When WTiSi4 [P-1] is calculated with GGA-PBE, the mean density of states in a window of roughly ±0.4 eV centred on E$_F$ is 0.337 states/eV per atom.
When TaWC [No. 156] is calculated with GGA-PBEsol, the mean density of states in a window of roughly ±0.4 eV centred on E$_F$ is 0.342 states/eV per atom.
We ran r²SCAN on Ti$_4$Ge$_2$Ni$_5$Si [No. 5] and found that its mean density of states in a window of roughly ±0.4 eV centred on E$_F$ is 0.727 states/eV per atom.
We ran rev-vdW-DF2 on an As atom occupying a Ge lattice site in FeSi-type RhGe (1 in 16) and found that its mean density of states in a window of roughly ±0.4 eV centred on E$_F$ is 0.298 states/eV per atom.
We ran optB88-vdW on Al$_4$HfZrC$_5$ [No. 160] and found that its mean density of states in a window of roughly ±0.4 eV centred on E$_F$ is 0.150 states/eV per atom.
When a neutral N vacancy defect in Hf$_4$C$_3$N [No. 166] (32-atom cell) is calculated with revPBE+D3(BJ), the mean density of states in a window of roughly ±0.4 eV centred on E$_F$ is 0.180 states/eV per atom.
When V2NbB3 [P-3m1] is calculated with r²SCAN, the mean density of states in a window of roughly ±0.4 eV centred on E$_F$ is 0.242 states/eV per atom.
When a neutral Zn-on-Pd antisite (site 1 of 2) in Pd2Zn [Pnma] (24-atom cell) is calculated with GGA-PBEsol, the mean density of states in a window of roughly ±0.4 eV centred on E$_F$ is 0.342 states/eV per atom.
We ran r²SCAN on a neutral N vacancy in WMoN2 [P63/mmc] (32-atom cell) and found that its mean density of states in a window of roughly ±0.4 eV centred on E$_F$ is 0.363 states/eV per atom.
We ran PW91 on C15 MgZn$_2$ [No. 227] and found that its mean density of states in a window of roughly ±0.4 eV centred on E$_F$ is 0.278 states/eV per atom.
When O substituting for N (next to 2 Hf and 4 Ti) in HfTi3N4 [C2/m] (12.5% O) is calculated with DFT-LDA, the mean density of states in a window of roughly ±0.4 eV centred on E$_F$ is 0.376 states/eV per atom.
We ran GGA-PBE on an O atom occupying a C lattice site in Ta$_3$AlC$_2$ MAX phase (1 in 16) and found that its mean density of states in a window of roughly ±0.4 eV centred on E$_F$ is 0.239 states/eV per atom.
We ran PBE+D3 on a B atom occupying a C lattice site in Si$_2$CGe [No. 186] (1 in 8) and found that its mean density of states in a window of roughly ±0.4 eV centred on E$_F$ is 0.137 states/eV per atom.
We ran r²SCAN+rVV10 on a neutral Ti-on-Se antisite defect (site 7 of 7) in TiPt$_3$SSe$_7$ [No. 6] (24-atom cell) and found that its mean density of states in a window of roughly ±0.4 eV centred on E$_F$ is 0.228 states/eV per atom.
When P substituting for Si (site 5 of 5) in Sn3Si5 [P3m1] (20% P) is calculated with SCAN, the mean density of states in a window of roughly ±0.4 eV centred on E$_F$ is 0.239 states/eV per atom.
We ran r²SCAN on Ta2Mo3C5 [P-6m2] and found that its mean density of states in a window of roughly ±0.4 eV centred on E$_F$ is 0.408 states/eV per atom.
When ordered NbS$_{0.5}$Se$_{1.5}$ [No. 156] is calculated with GFN1-xTB (tight binding) (remark: doubtful: it relaxed to a cell whose proportions differ from the given one's by over 8%), the mean density of states in a window of roughly ±0.4 eV centred on E$_F$ is 1.047 states/eV per atom.
When TiSi$_2$TaC$_4$ [No. 156] is calculated with r²SCAN (remark: doubtful: the average over energy may be far from the value at the Fermi level itself, and can even change the other way), the mean density of states in a window of roughly ±0.4 eV centred on E$_F$ is 0.206 states/eV per atom.
In the lab, Ni (Fm-3m) shows an ordered moment of 0.6 μB (fcc, for Ni, 0 K, neutron diffraction) and a plasma energy of 4.88 eV (Drude fit by eye to infrared optical constants). In the lab, Ni (Fm-3m) shows a product of resistivity and mean free path of 18.3 10⁻¹⁶ Ω m² (film, 295 K, by Fuchs' model, Fuchs-Sondheimer fit of resistivity against thickness). We ran GGA-PBEsol on Ni [Fm-3m] and found that its mean density of states in a window of roughly ±0.4 eV centred on E$_F$ is 1.535 states/eV per atom, its spin polarization near the Fermi level is -64.80 %, its largest atomic spin magnetic moment is 0.608 μB, its polarization-averaged intraband plasma energy is 7.197 eV and its product of resistivity and electron mean free path, averaged over directions is 3.910 10⁻¹⁶ Ω m².
When PtSeTe [No. 156] is calculated with GGA-PBE, the mean density of states in a window of roughly ±0.4 eV centred on E$_F$ is 0.328 states/eV per atom.
When a neutral Ta vacancy defect in ZrTaC$_2$ [No. 166] (28-atom cell) is calculated with DFT-LDA, the mean density of states in a window of roughly ±0.4 eV centred on E$_F$ is 0.260 states/eV per atom.
We ran r²SCAN on a Mg atom occupying a Si lattice site (site 1 of 5) in CSi$_9$ [No. 119] (1 in 45) (remark: doubtful: the average over energy may be far from the value at the Fermi level itself, and can even change the other way) and found that its mean density of states in a window of roughly ±0.4 eV centred on E$_F$ is 0.064 states/eV per atom.
We ran GGA-PBEsol on VCo$_2$Sn [No. 225] and found that its mean density of states in a window of roughly ±0.4 eV centred on E$_F$ is 0.920 states/eV per atom and its largest atomic spin magnetic moment is 1.033 μB.
We ran optB88-vdW on a neutral Hf vacancy defect in ordered Hf$_{0.5}$Zr$_{0.5}$ [No. 187] (36-atom cell) and found that its mean density of states in a window of roughly ±0.4 eV centred on E$_F$ is 1.040 states/eV per atom.